Calculated properties

compound	symmetry	observed	theory	remark	result
Cu2HgSiSe2Te2	Fmm2	-	r²SCAN	-	density 6.314 g/cm³; mean distance to the nearest neighbour 2.460 Å; lattice constant a 8.437 Å; lattice constant b 8.489 Å; lattice constant c 11.29 Å; mean distance from the Hg site to its 4 nearest neighbours 2.789 Å
Mn4PtNi	Cmmm	-	GGA-PBEsol	doubtful	density 11.21 g/cm³; mean distance to the nearest neighbour 2.512 Å; lattice constant a 3.582 Å; lattice constant b 11.00 Å; lattice constant c 3.560 Å; mean distance from the Mn site to its 12 nearest neighbours 2.540 Å
Sr2CaGeO	P4/mmm	-	r²SCAN	-	density 4.189 g/cm³; mean distance to the nearest neighbour 2.654 Å; mean distance from Ca to its 2 nearest neighbours 2.395 Å; mean distance from Sr to its 2 nearest neighbours 2.508 Å
SnGeSe4	C2	-	GGA-PBEsol	-	density 4.896 g/cm³; mean distance to the nearest neighbour 2.401 Å; mean distance from Ge to its 4 nearest neighbours 2.369 Å; mean distance from Sn to its 4 nearest neighbours 2.558 Å
SnTe2	P-3m1	-	rVV10	-	density 6.302 g/cm³; mean distance to the nearest neighbour 3.119 Å; lattice constant a 4.451 Å; lattice constant c 5.742 Å; mean distance from the Sn site to its 6 nearest neighbours 3.119 Å
Y2TiNiCu2Al3	Amm2	-	r²SCAN	-	density 5.237 g/cm³; mean distance to the nearest neighbour 2.585 Å; lattice constant a 3.954 Å; lattice constant b 11.72 Å; lattice constant c 6.740 Å; mean distance from the Ti site to its 11 nearest neighbours 2.890 Å
SiNH6F	R3m	-	r2SCAN+D3(BJ)	-	density 1.248 g/cm³; mean distance to the nearest neighbour 1.302 Å; lattice constant a 4.564 Å; mean distance from the Si site to its 3 nearest neighbours 1.470 Å
Ti6Al3C2N	Cm	-	r²SCAN	-	density 4.136 g/cm³; mean distance to the nearest neighbour 2.275 Å; lattice constant a 5.241 Å; lattice constant b 9.080 Å; lattice constant c 7.073 Å; β of the conventional cell 104.3 °
ScHfN2	R-3m	-	r²SCAN	-	density 9.104 g/cm³; mean distance to the nearest neighbour 2.248 Å; lattice constant a 3.188 Å; lattice constant c 15.63 Å; shortest distance from Sc to another atom 2.270 Å
ZrPd5	Cmmm	-	r²SCAN	-	density 10.99 g/cm³; mean distance to the nearest neighbour 2.784 Å; lattice constant a 4.002 Å; lattice constant b 11.76 Å; lattice constant c 4.003 Å; mean distance from the Zr site to its 12 nearest neighbours 2.805 Å
Mg2NF	R-3m	Mg2NF (tetragonal, I41/amd): density = 3.07 g/cm³ (X-ray density, powder X-ray diffraction)	r²SCAN	-	density 3.084 g/cm³; mean distance to the nearest neighbour 2.160 Å; lattice constant a 3.156 Å; lattice constant c 15.28 Å; mean distance from the Mg site to its 6 nearest neighbours 2.233 Å
ordered Ga0.75Al0.25P	P3m1	-	r²SCAN	-	density 3.674 g/cm³; mean distance to the nearest neighbour 2.361 Å; lattice constant a 3.849 Å; lattice constant c 12.68 Å; mean distance from the P site to its 4 nearest neighbours 2.364 Å
Ti2CrH2	I4/mmm	-	r²SCAN	-	density 5.056 g/cm³; mean distance to the nearest neighbour 2.049 Å; lattice constant a 3.124 Å; lattice constant c 10.08 Å; mean distance from the Cr site to its 8 nearest neighbours 2.633 Å
Hf2N2Te	P63/mmc	-	r²SCAN	-	density 10.43 g/cm³; mean distance to the nearest neighbour 2.332 Å; lattice constant a 3.670 Å; lattice constant c 13.99 Å; mean distance from the Te site to its 12 nearest neighbours 3.222 Å
Zr2TiPt3GeSi2	Imm2	-	HSE06	-	density 9.523 g/cm³; mean distance to the nearest neighbour 2.561 Å; lattice constant a 4.261 Å; lattice constant b 12.80 Å; lattice constant c 6.037 Å; mean distance from Ti to its 4 nearest neighbours 2.543 Å
HgInPSe	R3m	-	r²SCAN	-	density 6.449 g/cm³; mean distance to the nearest neighbour 2.536 Å; mean distance from P to its 4 nearest neighbours 2.541 Å
GdNiO3	R-3c	-	GGA-PBEsol	-	density 8.460 g/cm³; mean distance to the nearest neighbour 1.984 Å; lattice constant a 5.379 Å; lattice constant c 12.41 Å; mean distance from the Gd site to its 9 nearest neighbours 2.504 Å
ordered Ta0.75Nb0.25NO	Cm	-	r²SCAN	-	density 7.772 g/cm³; mean distance to the nearest neighbour 1.943 Å; lattice constant a 13.05 Å; lattice constant b 3.858 Å; lattice constant c 6.733 Å; β of the conventional cell 107.7 °
Zr2Si	I4/mcm	density = 5.96 g/cm³ (C16 tetragonal), a = 6.609 Å (tetragonal)	r²SCAN	-	density 6.007 g/cm³; mean distance to the nearest neighbour 2.768 Å; lattice constant a 6.628 Å; lattice constant c 5.299 Å; mean distance from the Si site to its 10 nearest neighbours 2.792 Å
CsAuF5	C2/m	-	GGA-PBEsol	-	density 5.411 g/cm³; lattice constant b 4.314 Å; lattice constant c 6.701 Å
YAlHfN2	C2/m	-	r2SCAN+D3(BJ)	-	density 7.740 g/cm³; mean distance to the nearest neighbour 2.163 Å; lattice constant a 16.53 Å; lattice constant b 3.143 Å; lattice constant c 5.452 Å; β of the conventional cell 102.4 °
Rh2PtCuAl4	R-3m	-	r²SCAN	-	density 8.842 g/cm³; mean distance to the nearest neighbour 2.567 Å; lattice constant a 4.230 Å; lattice constant c 20.81 Å; mean distance from the Cu site to its 8 nearest neighbours 2.568 Å
BaGa3Al4	P4/mmm	-	r²SCAN	-	density 4.488 g/cm³; mean distance to the nearest neighbour 2.749 Å; lattice constant a 4.580 Å; lattice constant c 8.015 Å; mean distance from the Ba site to its 16 nearest neighbours 3.496 Å
chalcopyrite AgGaS2	I-42d	density = 4.72 g/cm³ (chalcopyrite, X-ray), a = 5.754, c = 10.295 Å (diffraction)	r²SCAN	-	density 4.668 g/cm³; mean distance to the nearest neighbour 2.354 Å; lattice constant a 5.749 Å; lattice constant c 10.41 Å; mean distance from the Ga site to its 4 nearest neighbours 2.287 Å